DFT results

Within r2SCAN meta-GGA, Sr2Ta2O7 (strontium pyrotantalate) (space group No. 227) is found to have a gap slope with pressure of 3.1 meV/GPa, a computed gap slope with log volume of -0.52 eV, a computed least direct gap slope with log volume of -0.52 eV and a hydrostatic bulk modulus of 168 GPa.
Within r2SCAN+rVV10, ZnCaBaTe3 (space group No. 63) is found to have a gap slope with pressure of -84.2 meV/GPa, a computed gap slope with log volume of 2.60 eV, a computed least direct gap slope with log volume of 1.50 eV and a hydrostatic bulk modulus of 30.9 GPa.
Within r2SCAN+rVV10, InK6Te4Cl (space group No. 186) is found to have a gap slope with pressure of 74.6 meV/GPa, a computed gap slope with log volume of -1.14 eV, a computed least direct gap slope with log volume of -1.14 eV and a hydrostatic bulk modulus of 15.3 GPa.
Within r2SCAN meta-GGA, CuGeF6 (space group No. 2) is found to have a gap slope with pressure of -14.0 meV/GPa, a computed gap slope with log volume of 0.46 eV, a computed least direct gap slope with log volume of 0.45 eV, a log moment slope with log volume of -0.02 and a hydrostatic bulk modulus of 32.7 GPa.
Zn2InF8 (space group P-1) was studied in r2SCAN+rVV10, where its gap slope with pressure equals -26.0 meV/GPa, its computed gap slope with log volume equals 0.93 eV, its computed least direct gap slope with log volume equals 0.74 eV, its log moment slope with log volume equals 0.06 and its hydrostatic bulk modulus equals 35.9 GPa.
C22H18CdN8O8 (space group P-1) was studied in r2SCAN+rVV10, where its gap slope with pressure equals -104 meV/GPa, its computed gap slope with log volume equals 1.74 eV, its computed least direct gap slope with log volume equals 1.89 eV and its hydrostatic bulk modulus equals 16.7 GPa.
Within r2SCAN meta-GGA, Cu2ZnSiSe2S2 (space group Fmm2) is found to have a gap slope with pressure of 57.2 meV/GPa, a computed gap slope with log volume of -4.53 eV, a computed least direct gap slope with log volume of -4.53 eV and a hydrostatic bulk modulus of 79.2 GPa.
Within r2SCAN+rVV10, C9H16O5S (space group No. 4) is found to have a gap slope with pressure of 73.4 meV/GPa, a computed gap slope with log volume of -1.07 eV, a computed least direct gap slope with log volume of -1.15 eV and a hydrostatic bulk modulus of 14.6 GPa.
Na2Mn2S3 (space group C2/c) was studied in r2SCAN meta-GGA, where its gap slope with pressure equals -62.7 meV/GPa, its computed gap slope with log volume equals 2.38 eV, its computed least direct gap slope with log volume equals 2.50 eV, its log moment slope with log volume equals 0.18 and its hydrostatic bulk modulus equals 38.0 GPa.
Within r2SCAN+rVV10, Y7CoI12 (space group R-3) is found to have a gap slope with pressure of -111 meV/GPa, a computed gap slope with log volume of 2.40 eV, a computed least direct gap slope with log volume of 2.29 eV and a hydrostatic bulk modulus of 21.6 GPa.
TeS (space group No. 19) was studied in r2SCAN+rVV10, where its gap slope with pressure equals -343 meV/GPa, its computed gap slope with log volume equals 2.94 eV, its computed least direct gap slope with log volume equals 2.55 eV and its hydrostatic bulk modulus equals 8.6 GPa.
K4EuP2S8 (space group Ibam) was studied in r2SCAN+rVV10, where its gap slope with pressure equals -28.1 meV/GPa, its computed gap slope with log volume equals 0.72 eV, its computed least direct gap slope with log volume equals 0.71 eV, its log moment slope with log volume equals 0.00 and its hydrostatic bulk modulus equals 25.7 GPa.
Within r2SCAN+rVV10, C16H20CuN14 (space group No. 2) is found to have a gap slope with pressure of -35.6 meV/GPa, a computed gap slope with log volume of 0.67 eV, a computed least direct gap slope with log volume of -0.06 eV and a hydrostatic bulk modulus of 18.7 GPa.
Within r2SCAN meta-GGA, BeGeP2 (space group No. 122) is found to have a gap slope with pressure of -20.6 meV/GPa, a computed gap slope with log volume of 1.88 eV, a computed least direct gap slope with log volume of 2.45 eV and a hydrostatic bulk modulus of 91.2 GPa.
Cd5TeS4 (space group No. 119) was studied in r2SCAN+rVV10, where its gap slope with pressure equals 47.5 meV/GPa, its computed gap slope with log volume equals -2.75 eV, its computed least direct gap slope with log volume equals -2.37 eV and its hydrostatic bulk modulus equals 57.9 GPa.
GaRhS3 (space group Pnma) was studied in r2SCAN meta-GGA, where its gap slope with pressure equals -46.2 meV/GPa, its computed gap slope with log volume equals 1.99 eV, its computed least direct gap slope with log volume equals 0.80 eV and its hydrostatic bulk modulus equals 43.1 GPa.
Within r2SCAN+rVV10, C14H18CuMo4N10O13 (space group No. 2) is found to have a gap slope with pressure of -72.4 meV/GPa, a computed gap slope with log volume of 2.11 eV, a computed least direct gap slope with log volume of 2.18 eV and a hydrostatic bulk modulus of 29.1 GPa.
MoNbAgO6 (space group No. 163) was studied in r2SCAN meta-GGA, where its gap slope with pressure equals -44.8 meV/GPa, its computed gap slope with log volume equals 2.89 eV, its computed least direct gap slope with log volume equals 2.55 eV and its hydrostatic bulk modulus equals 64.6 GPa.
GaAg2BS4 (space group No. 82) was studied in r2SCAN meta-GGA, where its gap slope with pressure equals 60.7 meV/GPa, its computed gap slope with log volume equals -4.90 eV, its computed least direct gap slope with log volume equals -4.61 eV and its hydrostatic bulk modulus equals 80.7 GPa.
Fe2As3P (space group No. 6) was studied in r2SCAN meta-GGA, where its gap slope with pressure equals 5.4 meV/GPa, its computed gap slope with log volume equals -0.84 eV, its computed least direct gap slope with log volume equals -1.31 eV and its hydrostatic bulk modulus equals 156 GPa.
CsB9H14 (cesium tetradecahydrononaborate) (space group No. 2) was studied in r2SCAN meta-GGA, where its gap slope with pressure equals 75.6 meV/GPa, its computed gap slope with log volume equals -0.60 eV, its computed least direct gap slope with log volume equals -0.84 eV and its hydrostatic bulk modulus equals 8.0 GPa.
When AlCsSiO4 (Pna21) is measured, the bulk modulus is 42 GPa (293 K, synchrotron powder diffraction to 10 GPa). Within r2SCAN meta-GGA, AlCsSiO4 (space group No. 33) is found to have a gap slope with pressure of 144 meV/GPa, a computed gap slope with log volume of -7.03 eV, a computed least direct gap slope with log volume of -7.03 eV and a hydrostatic bulk modulus of 48.7 GPa.
Within r2SCAN+rVV10, Zn3CdSe4 (space group No. 38) is found to have a gap slope with pressure of 49.9 meV/GPa, a computed gap slope with log volume of -3.16 eV, a computed least direct gap slope with log volume of -3.16 eV and a hydrostatic bulk modulus of 63.3 GPa.
Within r2SCAN+U, Ti11MgO20 (space group No. 6) is found to have a gap slope with pressure of -5.7 meV/GPa, a computed gap slope with log volume of 1.00 eV, a log moment slope with log volume of 0.35 and a hydrostatic bulk modulus of 177 GPa.
TlHP2O7 (space group P21/c) was studied in r2SCAN meta-GGA, where its gap slope with pressure equals 114 meV/GPa, its computed gap slope with log volume equals -6.08 eV, its computed least direct gap slope with log volume equals -6.02 eV and its hydrostatic bulk modulus equals 53.1 GPa.
Within r2SCAN+rVV10, C12H28O4P2PtS4 (space group No. 2) is found to have a gap slope with pressure of 138 meV/GPa, a computed gap slope with log volume of -1.26 eV, a computed least direct gap slope with log volume of -0.80 eV and a hydrostatic bulk modulus of 9.1 GPa.
Within r2SCAN meta-GGA, PdO2 (space group Pnnm) is found to have a gap slope with pressure of 11.5 meV/GPa, a computed gap slope with log volume of -2.38 eV, a computed least direct gap slope with log volume of -3.37 eV and a hydrostatic bulk modulus of 207 GPa.
Within r2SCAN meta-GGA, LuRbO2 (space group No. 166) is found to have a gap slope with pressure of -6.1 meV/GPa, a computed gap slope with log volume of 0.57 eV and a hydrostatic bulk modulus of 93.6 GPa.
Within r2SCAN meta-GGA, Be4Te3Se (space group No. 115) is found to have a gap slope with pressure of -37.6 meV/GPa, a computed gap slope with log volume of 2.38 eV, a computed least direct gap slope with log volume of 2.38 eV and a hydrostatic bulk modulus of 63.4 GPa.
Na3Br2Cl (space group No. 71) was studied in r2SCAN+rVV10, where its gap slope with pressure equals 139 meV/GPa, its computed gap slope with log volume equals -3.57 eV, its computed least direct gap slope with log volume equals -3.57 eV and its hydrostatic bulk modulus equals 25.7 GPa.
Within r2SCAN+U, Mo8Sr7BaO24 (space group No. 3) is found to have a gap slope with pressure of -8.0 meV/GPa, a computed gap slope with log volume of 1.40 eV, a log moment slope with log volume of 0.46 and a hydrostatic bulk modulus of 174 GPa.
Within r2SCAN meta-GGA, perovskite GaLuO3 (space group No. 62) is found to have a gap slope with pressure of 54.3 meV/GPa, a computed gap slope with log volume of -11.2 eV, a computed least direct gap slope with log volume of -11.2 eV and a hydrostatic bulk modulus of 207 GPa.